PET-MAD-S 1.6+D3(BJ) (machine-learned potential) predicts that Hg2Mg5S4Se3 in R3m, #160 has a volume of 24.8 Å³/atom.
DFT-r2SCAN gives YMn2Co2 in I4/mmm, #139 (+0.5% biaxial strain in the (110) plane) (remark: doubtful) a volume of 15.6 Å³/atom.
DFT-PBEsol predicts that Mn3Al4 in I4/mmm has a volume of 12.4 Å³/atom.
DFT (LDA) predicts that Heusler Ni2CuSn (-3% biaxial strain in the (111) plane) has a volume of 12.1 Å³/atom. Experimentally, unstrained Ni2CuSn (Fm-3m) has a volume of 13.05 Å³/atom (diffraction).
DFT-r2SCAN gives NiGaSi2O6 in R3, #146 a volume of 8.6 Å³/atom.
r²SCAN+rVV10 gives Ca4SSe3 in Cmmm a volume of 25.2 Å³/atom.
PET-OMAD-S+D3(BJ) (machine-learned potential) gives Ga5P2AsSb2 in I-4m2, #119 a volume of 23.0 Å³/atom.
CHGNet 0.3.0 (machine-learned potential) predicts that Li4Nb4SO7 in Cm has a volume of 10.9 Å³/atom.
DFT-PBEsol predicts that Pb2SSe in I4_1/amd, #141 has a volume of 27.1 Å³/atom.
PET-OMat-S (machine-learned potential) gives Sn2Si4GeC in Pm, #6 (at 3 GPa) a volume of 20.5 Å³/atom.
OFR2 gives YAlCO in P6_3mc, #186 a volume of 13.3 Å³/atom.
PET-OMat-S (machine-learned potential) predicts that SiIn in I-4m2 has a volume of 21.6 Å³/atom.